Computed values

tetragonal Al2GaP3 (I-4m2, no. 119) (+2.4% strain along [001], no Poisson relaxation) was studied in SOGGA11-X (remark: doubtful: the pseudopotential, basis or grid may have caused an error), where its computed minimum direct band gap equals 4.492 eV.
Within MACE-MPA-0 (machine-learned potential), trigonal Al2Ga3InP6 (P3m1, no. 156) is found to have a bulk modulus B of 80 GPa.
tetragonal zinc titanium nitride (I-42d, no. 122) was studied in r2SCAN, where its E_form equals -1.1 eV per atom.
Within PET-OMAD-S+D3(BJ) (machine-learned potential), trigonal Zn3Hg2MgSe6 (P3m1, no. 156) is found to have an average volume per atom of 24 Å^3/atom.
Within r2SCAN, hexagonal Cu2GaScO4 (P-6m2, no. 187) (2/2 SL) is found to have an average volume per atom of 12 Å^3/atom.
Within r2SCAN, hexagonal NiLi5 (P-62m, no. 189) is found to have a N(E) within ~0.2 eV of E_F of 0.360 states/eV per atom.
Within B3LYP+SOC, rhombohedral SnBaNa2Cl6 (R3, no. 146) (lattice parameters set to Na2SrSnCl6 values) is found to have a computed minimum direct band gap of 5.120 eV.
trigonal CdBaO2 (P3_121, no. 152) was studied in rSCAN (remark: doubtful), where its direction-averaged hole mass m_h (harmonic mean) equals 4.454 m_e.
Within HSE06, rhombohedral BiFeLa3 (R3m, no. 160) (+1% (0001) biaxial strain) is found to have a N(E) within ~0.2 eV of E_F of 0.681 states/eV per atom, a strain energy per atom of 2.073 meV atom⁻¹ and an average in-plane stress (tensile positive) of 1.062 GPa.
Within HSE06, MgLa2GeO6 (R-3) (at 5 GPa) is found to have a ΔV/V_0 of -2.785 %.
BeHg3TeS3 (R3m) (-1.6% uniaxial strain along [1-100]) was studied in PBEsol, where its strain energy per atom equals 0.940 meV atom⁻¹ and its σ (uniaxial, tension positive) equals -0.766 GPa.
Within HSE06, Mg2CdHgZn2Te6 (P2) (-1.2% biaxial strain in the (001) plane) is found to have a maximum distance from Mg to its first-shell neighbors of 2.820 Å and a lattice strain perpendicular to the (001) planes of 1.110 %.
AlB2N3 (I-4m2) (at 3 GPa) was studied in LAK, where its average volume per atom equals 7 Å^3/atom.
Within LDA, hexagonal MoZnN2 (P6_3mc, no. 186) (+3% (10-10) biaxial strain) is found to have a computed band gap of 0.0 eV.
monoclinic BiAlSe (P2_1/m, no. 11) ([010] axis strained uniaxially by -1.2%) was studied in rVV10, where its wavenumber of the lowest-lying optical phonon at the Brillouin zone centre (negative if imaginary) equals 44.44 cm^-1.
Within PBEsol, 2H-YCuO2 (P63/mmc) (-0.8% uniaxial strain along [0001]) is found to have an average volume per atom of 15 Å^3/atom.
SbCl2Br (P1) was studied in RPA@r2SCAN (remark: doubtful: it includes the strain energy of another functional's geometry), where its E_form equals -0.8 eV per atom.
Within optB88-vdW, baddeleyite-type TiO2 (P21/c) (+3% biaxial strain in the (001) plane, other dimensions held) is found to have a computed band gap of 2.4 eV. Experimentally, unstrained TiO2 (anatase, I41/amd) has a band gap of 3.2 eV.
Within optPBE-vdW, ceria (CeO2) (under biaxial strain of +1.5% in the (111) plane, other dimensions fixed) (remark: without LO-TO splitting) is found to have an ω_max(Γ) of 401 cm^-1. When unstrained CeO2 (fluorite, Fm-3m) is measured, the highest zone-centre phonon is 465 cm⁻¹.
Within DD-RSH-CAM, tetragonal V2LuErO8 (I-4, no. 82) is found to have a largest local magnetic moment (spin contribution) of 2.953 μB.
tetragonal GaCuZr4 (I422, no. 97) was studied in PET-OMAD-S (machine-learned potential), where its stiffness matrix element C44 equals 31.61 GPa, its isotropic Poisson ratio (VRH) equals 0.363, its polycrystalline longitudinal sound velocity equals 4.412 km s⁻¹, its polycrystalline transverse sound velocity equals 2.048 km s⁻¹ and its elastic-constant Debye temperature T_D equals 257.1 K.
Within N12-SX, Sr3SnO4 (Amm2) is found to have a computed minimum direct band gap of 3.057 eV.
Within PBE0, tetragonal In3Hg2Ag3Te8 (P-4, no. 81) is found to have a computed minimum direct band gap of 1.280 eV.
Within LDA, ScZrRuCo (F-43m) (on the lattice of ScZrRuIr) is found to have a computed band gap of 0.0 eV.
tetragonal InCu2Mg3 (P4/mmm, no. 123) (+1.5% (001) biaxial strain) was studied in HSE06, where its computed band gap equals 0.0 eV.
monoclinic Zn2Ge2P3Sb (C2, no. 5) was studied in PBEsol, where its polycrystalline transverse sound velocity equals 3.036 km s⁻¹ and its elastic-constant Debye temperature T_D equals 360.7 K.
Within r2SCAN, monoclinic ordered Sr0.5Ba0.5O2 (C2/m, no. 12) is found to have an average volume per atom of 15 Å^3/atom.
1T-molybdenum ditelluride (lattice parameters set to VTe2 values) was studied in PBEsol+DMFT, where its largest lasting magnetic moment of any d shell in the paramagnetic regime equals 0.430 μB, its max. d-shell μ_inst equals 1.947 μB and its mass enhancement m*/m equals 1.352.
monoclinic MnAg2SiS3Se (Cm, no. 8) was studied in HSE06, where its largest local magnetic moment (spin contribution) equals 4.510 μB.
Within HSE03, hexagonal InCuTi4C2 (P-6m2, no. 187) is found to have a computed band gap of 0.0 eV.
Within HSE06, orthorhombic Rh5Nb (Cmmm, no. 65) (-1.2% (001) biaxial strain) is found to have an average volume per atom of 14 Å^3/atom.
hexagonal Al2PtSc6 (P-62m, no. 189) (lattice parameters set to Hf6PtAl2 values) was studied in r2SCAN, where its wavenumber of the lowest-lying optical phonon at the Brillouin zone centre (negative if imaginary) equals 89.28 cm^-1.